orthorhombic Ta₂InSe₂S₂(100) surface (Imm2), 6.8 Å film
functional: TM
ionization energy: 4.4 eV

CsCl-type LiTl(110) surface, 16.9 Å film
functional: HISS
theoretical band gap: 0.0 eV

triclinic Cu₃Mo₂O₉ (P1̄)
functional: N12-SX
theoretical widest band gap in the vicinity of the Fermi level: 3.091 eV
theoretical occupied-unoccupied gap: 3.091 eV
largest atomic spin magnetic moment: 0.742 μ_B
experimental value: Cu3Mo2O9 (monoclinic P2_1/m, P21/m): ordered moment = 0.5 μB (for Cu, 1.6 K, neutron powder diffraction)

tetragonal Zr₄IrGa(100) surface (I422), 16.5 Å film
functional: r2SCAN+SOC
vacuum work function: 3.2 eV

Pb2CdTe3 (Immm), (001) surface, 19.9 Å film
functional: hybrid DFT (HSE06)
theoretical minimum vertical band gap: 0.729 eV

trigonal PtCuAl₃ (P3m1)
functional: DFT-PBEsol
average volume per atom: 15 Å³/atom

Ti₂InN MAX phase(101̄0) surface, 5.3 Å film
functional: HISS
vacuum work function: 4.1 eV

tetragonal BaRhIrSn₂(100) surface (P4/nmm), 9.2 Å film
functional: DFT-PBEsol
density of states N(E) averaged over approximately EF ± 0.2 eV: 0.629 states/eV per atom

VIr₈, thin film exposing the (110) face, about 11 Å thick ({100} on the underlying cubic axes)
functional: DFT-PBEsol
vacuum work function: 5.4 eV

NiAuSn4 (P4/mmm), (101) surface, 3.7 Å film
functional: DFT-PBEsol
vacuum work function: 4.3 eV

MgInAl (I4mm), neutral In vacancy, 27-atom cell
functional: DFT-PBEsol
density of states N(E) averaged over approximately EF ± 0.4 eV: 0.444 states/eV per atom

monoclinic MgV₂Cl₆ (C2/m), two-dimensional crystal, 2 layers
functional: HSE12
remark: not the ground state
conduction band minimum below the vacuum level: 2.0 eV

trigonal Fe₅Co(112̄0) surface (P3̄m1), 5.9 Å film
functional: MACE-MPA-0 (machine-learned potential)
γ_surf: 2.5 J/m2

hexagonal V₂W₃N₅ (P6̄m2), neutral Vac_V, 40-atom cell, from the pure elements
functional: DFT-PBEsol
defect formation energy: 3.4 eV

tetragonal LaRhNiSnSb (P4/nmm)
functional: DFT-PBEsol
bulk modulus B0: 119 GPa

monoclinic NaErCl₄(001) surface (P2/c), 6.8 Å film
functional: hybrid DFT (HSE06)
largest atomic spin magnetic moment: 2.961 μ_B

monoclinic Ge₂PtSe₂Te₂ (C2/m), two-dimensional crystal, 2 layers
functional: r2SCAN+D3(BJ)
cleavage energy Ecl: 0.4 J/m2

cubic PdNiSb (F4̄3m), Pb_Sb, 1 in 8
functional: DFT (r2SCAN)
cell length a: 5.910 angstrom
average of the 4 shortest interatomic distances from the doping site: 2.625 angstrom
lattice volume change on a per-atom basis: 0.712 %

Ga4Si2SeS (I-4)
functional: DFT (r2SCAN)
enthalpy of formation: -0.3 eV per atom

tetragonal LaSnSe (I4/mmm), neutral Se_Sn, 30-atom cell, from the pure elements
functional: hybrid DFT (HSE06)
remark: doubtful: it includes the strain energy of another functional's geometry
defect formation energy: -1.4 eV

tetragonal Hf₂Pd₉Sn (P4/mmm)
functional: DFT (r2SCAN)
density of states N(E) averaged over approximately EF ± 0.4 eV: 0.160 states/eV per atom

La2YSc (R3m), (11-20) surface, 7.0 Å film
functional: r2SCAN+SOC
density of states N(E) averaged over approximately EF ± 0.2 eV: 1.555 states/eV per atom

tetragonal TiNi₁₂Sb₃ (P4/mmm), Au_Ni (site 2 of 5), 4.17% Au
functional: DFT (r2SCAN)
density of states N(E) averaged over approximately EF ± 0.4 eV: 0.697 states/eV per atom

Co2AlSi (Fm-3m), (110) surface, 7.9 Å film
functional: DFT-PBEsol
⟨dNN⟩: 2.351 angstrom
slab thickness between the outermost nuclei: 6.372 angstrom
min. internuclear distance: 2.310 angstrom

triclinic SiSSe (P1̄), Cl_S, 1 in 12
functional: HSE06+D3(BJ)
theoretical widest band gap in the vicinity of the Fermi level: 1.830 eV
theoretical occupied-unoccupied gap: 1.830 eV
M_tot per cell: 1 μ_B
largest atomic spin magnetic moment: 0.270 μ_B

tetragonal Ti₂Ir₂Co₂ZnIn (P4̄m2)
functional: DFT (r2SCAN)
cell length a: 4.311 angstrom
unit-cell edge length c: 6.120 angstrom

TiSn3S6Se2 (C2), Sb substituting for Se, 1 in 4
functional: DFT-PBEsol
substitution energy E_sub: 1.0 eV

tetragonal HfNb₂Mo (P4/mmm)
functional: hybrid DFT (HSE06)
density of states N(E) averaged over approximately EF ± 0.4 eV: 0.906 states/eV per atom

trigonal ordered Sn₀.₇₅Si₀.₂₅O₂ (P3m1)
functional: hybrid DFT (HSE06)
enthalpy of formation: -1.7 eV per atom

trigonal RbLi₂AcBi₂ (P3̄m1)
functional: DFT-PBEsol
remark: doubtful
low-frequency dielectric constant: 22

triclinic AlGaTe₅ (P1)
functional: HSE06+D3
formation energy referenced to the C2/m phases of Al₂Te₅ and Ga₂Te₅: 0.405 meV/atom

triclinic Ti₄Ir₃(010) surface (P1̄), 11.5 Å film
functional: MACE-MPA-0 (machine-learned potential)
remark: doubtful
γ_surf: 1.9 J/m2